DFT results

Sc3P2Bi (P63/mmc), -3% uniaxial strain along [0001] / PET-OMat-S (machine-learned potential) / energy relative to the unstrained cell 8.041 meV/atom / uniaxial stress, positive in tension -3.768 GPa
Mn₂Al₃Ga₃ (C222) / PBEsol / longest distance from Mn to its first shell of neighbours 2.719 Å
C7H11NO5 (P-1), +1% uniaxial strain along [010] / rVV10 / volume 8.7 Å³ per atom; vs observed: unstrained C7H11NO5 (P-1): volume = 9.05 Å³/atom (295 K, diffraction)
carbon ditelluride (Cmce) / HSE06+D3 / calculated smallest direct gap 1.715 eV
TiNbO₄ (I-4m2) / EV93 / magnetic moment 0.13 μB per atom
SrCa₃Hf₄Sb₈ (R-3m) / SG4 / density of states within about 0.4 eV of the Fermi level 0.265 states/eV per atom
Pt3SiGe4 (Pm) / PBEsol (remark: without LO-TO splitting) / highest zone-center phonon 352 cm⁻¹
AgAu₃Bi₄O₈ (R-3m) / HSE06 / volume 18.4 Å³ per atom
AgAuS (P2₁/m) / optB88-vdW / calculated band gap 0.44 eV
In₅AsSb₄ (R3m) / r2SCAN / density of states within about 0.2 eV of the Fermi level 0.035 states/eV per atom
CsMg₂Cd₂As₃ (Pmmm) / r2SCAN / hole mass (harmonic mean over directions) 0.343 m_e
InB3N3P (Imm2) / r2SCAN+D3(BJ) / volume 13.8 Å³ per atom
Ga₂SeTe₂ (Imm2) / GLLB-SC / calculated smallest direct gap 2.047 eV; vs observed: Ga2SeTe2 (defect zincblende, vacancies without long-range order, F-43m): band gap = 1.27 eV (optical transmission and reflectance)
willemite-II silicon nitride / PBEsol (remark: doubtful) / hole mass (harmonic mean over directions) 1.319 m_e
MgYAu₂ (P4/mmm) / PET-OMAD-S (machine-learned potential) / volume 19.9 Å³ per atom
Ca₃MgZn₂N₂Bi₂ (Pm) / r2SCAN / density 5.563 g/cm³ / mean distance to the nearest neighbour 2.248 Å / lattice constant a 6.979 Å / lattice constant b 3.973 Å / lattice constant c 8.146 Å / β of the conventional cell 107.6 °
ZrMnPt₂ (I-4m2), parallel (FM) spin order / PBEsol / density of states within about 0.4 eV of the Fermi level 0.513 states/eV per atom / spin polarisation near the Fermi level -42.48 % / largest spin moment on one atom 3.382 μB
ScPb₂TaO₆ (P4/mmm), at p = 4 GPa / r2SCAN / change in volume -2.162 %
Y₂TaNbSi₂ (P-4m2) / PBEsol / formation energy -0.67 eV per atom
La₄Au₃Ge (Pmm2) / PET-OMat-S (machine-learned potential) / bulk modulus 60 GPa
TaPt₅ (C2/m) / SOGGA / formation energy -0.54 eV per atom
MnVSe₃ (P2₁/m) / HISS / magnetic moment 0.00 μB per atom
CuBiO₂ (Pma2), at p = 5 GPa / rev-vdW-DF2 / lattice constant a 4.534 Å / lattice constant b 5.341 Å / lattice constant c 4.590 Å / density 9.101 g/cm³ / mean distance to the nearest neighbour 2.121 Å / shortest distance from Bi to its first shell of neighbours 2.185 Å
GaSnBi2 (Fm-3m) / RPA@r2SCAN / formation energy 0.16 eV per atom
fcc iron (Fm-3m) / r2SCAN / volume 12.1 Å³ per atom; vs observed: volume = 11.89 Å³/atom (diffraction)
NbIrCuAl (P4/nmm) / PET-OMAD-S (machine-learned potential) / energy relative to the F-43m order 11.06 meV/atom
lithium orthoniobate (I-42m) / RPA@r2SCAN (remark: doubtful: it includes the strain energy of another functional's geometry) / formation energy -2.54 eV per atom
Ag₂AuIn (P4/mmm) / r2SCAN / formation energy -0.11 eV per atom
Nb₃Hf₂Ta₃C₈ (P2/m) / r2SCAN / formation energy -0.84 eV per atom
Ru3Mo4 (I4/mmm) / HSE06 / volume 14.8 Å³ per atom
NbCo₂ (P6₃/mmc), uniaxial strain ∥ [0001]: -1.5% / MS0 / magnetic moment 0.86 μB per atom
BaLaRu₂O₆ (P4/mmm) / LDA / magnetic moment 0.00 μB per atom